Calculated properties

Within HSE03, Nb3Mo (#71) is found to have a calculated E_gap of 0.0 eV.
Within PBEsol, Pt2CuZn (#25) is found to have an electrical resistivity at 300 K of 6 μΩ cm.
Within RPA@r2SCAN, NbS (niobium monosulfide) (#187) (remark: doubtful: it includes the strain energy of another functional's geometry) is found to have an energy relative to the NiAs-type phase of 33.21 meV per atom.
ZnGeP2 (zinc germanium phosphide) (#115) (biaxial ε_∥ = +2%, (001) plane) was studied in r2SCAN, where its volume equals 20 Å^3/atom. Experiment gives unstrained ZnGeP2 (I-42d) a volume of 20.05 Å³/atom (diffraction).
Sb2Se2Te (#160) (ε_[1-100] = -1.2%, uniaxial) was studied in r2SCAN+D3(BJ), where its avg. transverse strain ε_T equals 0.394 %.
ZrTe2S6 (#12) (biaxial ε_∥ = -1%, (001) plane) was studied in PET-OMat-S+D3(BJ) (machine-learned potential), where its volume equals 23 Å^3/atom.
ordered Mg0.75Zn0.25Se (#123) was studied in PBEsol (remark: doubtful: the gap is so narrow that the bands may be inverted), where its m_h* (harmonic average over directions) equals 0.491 m0.
InGa5B2Sb8 (#160) (ε_[11-20] = -2%, uniaxial) was studied in HSE06, where its calculated E_gap equals 0.0 eV.
Cs3TlIn2O6 (#12) was studied in PBEsol, where its volume equals 17 Å^3/atom.
Within r2SCAN, PbB2HfO6 (#148) is found to have a volume of 12 Å^3/atom.
SrAl2P2 (#194) was studied in HSE06, where its calculated E_gap equals 0.7 eV.
Within PBEsol, Cs2AgAuTe2 (#187) (ε_[0001] = +0.5%, uniaxial) is found to have a lowest zone-centre optic mode frequency (negative when imaginary) of 30.63 cm-1.
LaPtCu4 (#187) was studied in SCAN, where its calculated E_gap equals 0.0 eV.
ScGaAl2N4 (#160) was studied in PBEsol (remark: doubtful), where its conduction-band effective mass equals 0.26 m0.
Within LDA, CdPb2I6 (#12) is found to have a formation energy of -0.9 eV per atom.
BaSrAl4O8 (#162) was studied in r2SCAN, where its a equals 5.269 Å, its c lattice constant equals 7.903 Å, its ρ_calc equals 4.027 g/cm³, its ⟨d_NN⟩ equals 1.899 Å and its average distance d_avg from Al to the 4 nearest atoms equals 1.759 Å.